DFT results

LaAgSb2 [P4/nmm] | SCAN | length of lattice vector a 4.394 angstrom | cell length c 10.931 angstrom; vs experiment: a = 4.391, c = 10.848 Å (tetragonal ZrCuSi2-type, powder XRD)
β-K2SO4-type barium orthosilicate | rev-vdW-DF2 | length of lattice vector a 7.510 angstrom | unit-cell parameter b 5.792 angstrom | cell length c 10.240 angstrom; vs experiment: a = 7.507, b = 5.811, c = 10.22 Å (powder XRD, on the paper's own axes)
Al2Co3O12Si3 [Ia-3d, cubic] | r²SCAN+U | volume 9.4 Å³/atom; vs experiment: volume 9.40 Å³/atom (diffraction)
Li2ZnGe [F-43m] | HSE06+D3 | formation energy per atom -0.45 eV per atom
Mo2BC [Cmcm] | RPBE | longitudinal wave velocity v_l 8.05 km s⁻¹ | transverse sound velocity 4.63 km s⁻¹ | θ_D 696 K; vs experiment: Debye temperature 529 K (orthorhombic, calorimetric, counted per Mo atom only)
Be3Al2Si6O18 [P6/mcc] | optB86b-vdW | isotropic modulus of rigidity 72.4 GPa | polycrystalline Young's modulus E 191 GPa | effective isotropic Poisson ratio 0.317 | elastic stiffness coefficient c11 290 GPa | elastic stiffness coefficient c12 125 GPa | elastic stiffness coefficient c13 117 GPa; vs experiment: shear modulus 79.2 GPa (beryl, 298 K, Voigt-Reuss-Hill average), Poisson's ratio 0.306 (beryl, single crystal, 298 K, sample of density 2.724 g/cm3, Hill average from single-crystal elastic constants, ultrasonic pulse), C11 297.1 GPa (beryl, single crystal, 298 K, sea-green natural crystal), C12 128.9 GPa (hexagonal, single crystal, 298 K), C13 118.5 GPa (hexagonal, single crystal, 298 K)
thio-LISICON Li4GeS4 | r²SCAN0 | computed smallest valence-to-conduction band separation at the same k-point 4.69 eV; vs experiment: band gap 4.13 eV (orthorhombic)
melilite-type strontium magnesium disilicate | HSE06 hybrid DFT | computed electronic band gap 6.30 eV; vs experiment: optical gap 7.0 eV (roughly, between 10 K and room temperature, from the excitation spectra of Eu²⁺)
rhombohedral bismuth(III) selenide | revTPSS | isotropic modulus of rigidity 14.3 GPa | polycrystalline Young's modulus E 34.5 GPa | effective isotropic Poisson ratio 0.204 | elastic stiffness coefficient c11 69.5 GPa | elastic stiffness coefficient c12 19.1 GPa | elastic stiffness coefficient c13 8.7 GPa; vs experiment: Bi2Se3 (rhombohedral, R-3m): Young's modulus 58.6 GPa (298 K, 360 nm polycrystalline (001)-oriented film on sapphire, nanoindentation)
B2 LaMg [Pm-3m] | B3LYP | volume 32.3 Å³/atom; vs experiment: volume 31.17 Å³/atom (diffraction)
hcp cobalt | rVV10 | isotropic modulus of rigidity 104 GPa | polycrystalline Young's modulus E 269 GPa | effective isotropic Poisson ratio 0.293 | elastic stiffness coefficient c11 364 GPa | elastic stiffness coefficient c12 174 GPa | elastic stiffness coefficient c13 116 GPa; vs experiment: shear modulus 76.3 GPa, Young's modulus 213 GPa, Poisson's ratio 0.32 (α (hexagonal)), C11 307.1 GPa (hexagonal, single crystal, adiabatic), C12 165 GPa (single crystal, 300 K), C13 102.7 GPa (hcp, single crystal, 298 K)
ClO3PbV [Pnma, orthorhombic] | r²SCAN0 | formation energy per atom -2.09 eV per atom
double perovskite barium magnesium tungstate | PBE+U | static k value 24.9; vs experiment: static permittivity 20 (perovskite, ceramic, microwave frequency)
CsHoTe3Zn [Cmcm, orthorhombic] | r²SCAN+D4 (remark: 4f levels left out) | computed smallest valence-to-conduction band separation at the same k-point 1.75 eV; vs experiment: band gap 2.12 eV (approximate value)
Ir3Ge7-type molybdenum antimonide | DFT-LDA | magnetic moment 0.00 μ_B/atom
full-Heusler Co2MnSi | revPBE | magnetic moment 1.25 μ_B/atom; vs experiment: saturation moment per atom 1.24 μB (bulk)